Calculated properties

* Na5BaI7 (Cmcm): HSE computed band gap 4.36 eV
* rhombohedral KDyO2 (No. 166): GW (G0W0 from r²SCAN) (remark: 4f levels left out) computed band gap 6.37 eV
* Ba12Sr4Ti15SnO48 (R3m): r²SCANh computed band gap 3.65 eV
* cubic CdCo2O4 (cadmium cobaltite) (No. 227): HSE computed band gap 3.76 eV
* orthorhombic La3SbO7 (No. 63): r²SCAN+rVV10 computed band gap 3.65 eV
* Hg3BeTe4 (I-42m): HSE computed band gap 0.79 eV
* monoclinic Li3TlCl6 (No. 12): HSE computed band gap 3.60 eV
* rhombohedral MgTaN2 (No. 166): r²SCAN computed band gap 0.00 eV
* In3AsSe6 (P-1): HSE computed band gap 1.42 eV
* tetragonal AcNbO4 (No. 88): HSE computed band gap 6.14 eV
* tetragonal LiCuTe (No. 129): r²SCAN+rVV10 computed band gap 1.48 eV
* Na2BrCl (P4/mmm): r²SCAN computed band gap 5.39 eV
* orthorhombic Ca2BiVO6 (No. 36): HSE computed band gap 4.20 eV
* monoclinic Ag2CdSiSe2S2 (No. 7): HSE computed band gap 2.14 eV
* monoclinic Sr3ZrTi2O9 (No. 12): HSE computed band gap 3.58 eV
* monoclinic Sc3Zr4N8 (No. 12): r²SCAN computed band gap 0.00 eV
* rhombohedral MgZnTi2O6 (No. 146): HSE computed band gap 4.98 eV
* orthorhombic CuAlSeS (No. 24): HSE computed band gap 2.66 eV
* rhombohedral Zn2Ga2O5 (No. 160): HSE computed band gap 2.98 eV
* Ag3Hg2In3Te8 (P-4): r²SCAN computed band gap 0.25 eV
* tetragonal AgZn2AlSe4 (No. 121): G0W0 with spin-orbit coupling computed band gap 2.44 eV
* cubic NaUF6 (No. 225): HSE computed band gap 4.36 eV
* tetragonal Cu16SbP15N32 (No. 82): r²SCANh computed band gap 2.66 eV
* tetragonal CuIn7Ga8Sb16 (No. 121): HSE computed band gap 0.00 eV
* SnSi15S32 (I-4): B3LYP computed band gap 4.08 eV
* Hg2GeSe4 (I-4): r²SCANh computed band gap 1.32 eV; vs experimental value: optical gap = 1.17 eV (at an unstated temperature, by diffuse reflectance)
* orthorhombic Mg8ZnN6 (No. 21): HSE computed band gap 2.12 eV
* tetragonal MgZnS2 (No. 115): HSE computed band gap 3.76 eV
* beta-lithium gallium oxide: TASK computed band gap 5.14 eV; vs experimental value: band gap = 5.6 eV (orthorhombic)
* tetragonal Ag8CdZn15B8O32 (No. 82): r²SCANh computed band gap 1.80 eV
* orthorhombic CaIrB (No. 64): r²SCAN computed band gap 0.00 eV
* triclinic Gd3Mo6SbO24 (No. 1): HSE computed band gap 3.68 eV